Computed values

Compound  Symmetry  measured  Method  Result
(01-12) Ba3Sn4Ge2 surface  P-3m1  -  r2SCAN  electron work function 3.49 eV
TiSnO2  P21  -  r2SCAN+U+rVV10  crystal density 5.03 g/cc; signed distance to the hull of all other phases (positive above) 59 meV/atom; density of states at the Fermi level 0.03 per eV per atom
Bi2VTe5  Pm  -  r2SCAN+rVV10  E_f -0.28 eV per atom
La4NiMn3O12  R-3  -  r2SCANh  maximum atomic magnetic moment μ_max 3.85 μ_B; saturation magnetization 0.65 T; E(lowest non-FM order) − E(FM) 13 meV per magnetic atom
Cs2HgO2  I4/mmm  volume 27.46 Å³/atom (diffraction)  r2SCAN  volume per atom 28.4 A^3/atom
AlNb3O6  P63/mcm  -  r2SCAN  net magnetization 0.00 μB/atom
Zn2GaSbN4  Pc  -  r2SCAN+rVV10  crystal density 6.36 g/cc; signed distance to the hull of all other phases (positive above) -1 meV/atom; cohesive energy Ec 3.77 eV per atom
Li3NbO3  Pmn21  -  r2SCAN  crystal density 4.20 g/cc; signed distance to the hull of all other phases (positive above) 52 meV/atom; cohesive energy Ec 5.10 eV per atom